DFT results

As$_4$O$_7$ in P$\bar{1}$ by DFT-PBEsol => volume 13 Å³ per atom
Cs2CN2 in C2/m by hybrid DFT (HSE06) => volume 25 Å³ per atom
AgZnVO$_4$ in I$\bar{4}$, -0.8% biaxial strain in the (100) plane by r2SCAN+rVV10 => volume 15 Å³ per atom
In$_4$Ga$_2$As$_3$Sb$_3$ in P3m1 by HISS => volume 29 Å³ per atom
Ti$_3$Mo$_2$Cu in P4/mmm by OFR2 => volume 15 Å³ per atom
Ca$_2$LaGaN in P4/mmm by r2SCAN+SOC => volume 24 Å³ per atom
L10 MnPd in P4/mmm by DFT (r2SCAN) (remark: not the ground state) => volume 15 Å³ per atom [experiment: volume 14.84 Å³/atom (diffraction)]
SiSn in Pmma by DFT (LDA) => volume 26 Å³ per atom
Ag$_2$AuTlTiO$_4$ in P$\bar{4}$2m by HSE12 => volume 20 Å³ per atom
MgSc$_2$Pd$_3$ in P4/mmm, at 5 GPa by DFT-PBEsol => volume 16 Å³ per atom
In2Ga2TeSeS2 in No. 8 by DFT (LDA) => volume 26 Å³ per atom
Mg2PbGeSb4 in No. 82 by r2SCAN0+SOC => volume 33 Å³ per atom
InAl3P4 in P3m1 by WC => volume 22 Å³ per atom
K$_2$NaLiSe$_2$ in P$\bar{4}$m2 by DFT-PBEsol => volume 26 Å³ per atom
CuAgP in F$\bar{4}$3m by PET-MAD-S 1.6 (machine-learned potential) => volume 16 Å³ per atom
Cu$_2$SiTe$_3$ in Imm2 by DFT (r2SCAN) => volume 26 Å³ per atom